First-principles data

| crystal | space group | method | remark | E_f [eV/atom] | experimental value |
|---|---|---|---|---|---|
| Hf2GaN | R3m | MACE-MPA-0 (machine-learned potential) | - | -1.13 | - |
| Fe₆AlSi | P-6m2, No. 187 | WC | doubtful: it includes the strain energy of another functional's geometry | -0.22 | - |
| VPt₃ | Pm-3m, No. 221 | r2SCAN+rVV10 | - | -0.52 | VPt3 (I4/mmm): formation enthalpy = -110 kJ/mol (direct synthesis calorimetry at 1473 K) |
| Ni5FeCo4 | P4/mmm | SOGGA | - | 0.13 | - |
| Ti₃NbN₂ | Imma, No. 74 | optB88-vdW | doubtful: it includes the strain energy of another functional's geometry | -1.34 | - |
| Sr₂ZrHfO₆ | Fm-3m, No. 225 | r2SCAN meta-GGA | - | -3.58 | - |
| C₄H₁₂AuN₂O₆ | C2/c, No. 15 | rVV10 | - | -0.62 | - |
| ScPd₄ZnGa₂ | I-4m2, No. 119 | DFT (PBEsol) | - | -0.74 | - |
| NbCu₂Al | P4/mmm, No. 123 | RPA@r2SCAN | - | -0.12 | - |
| B2 NiHf | Pm-3m | DFT (PBEsol) | - | -0.43 | NiHf (Cmcm): formation enthalpy = -96.6 kJ/mol (298 K, direct synthesis calorimetry) |
| CdPo | F-43m | r2SCAN meta-GGA | - | -0.37 | - |
| Fe₂NiB₂ | P4/mbm, No. 127 | r2SCAN meta-GGA | doubtful | -0.23 | - |
| TaMo₃SSe₇ | Pm, No. 6 | DFT-LDA | doubtful: it includes the strain energy of another functional's geometry | -0.76 | - |
| LaCu₂BiO₂Te₂ | Cmm2, No. 35 | SevenNet-0 (machine-learned potential) | - | -1.26 | - |
| SrCaCu₂As₂ | P-3m1, No. 164 | rSCAN | doubtful: it includes the strain energy of another functional's geometry | -0.93 | - |
| HfAlS₂ | R-3m, No. 166 | DFT (PBEsol) | - | -1.03 | - |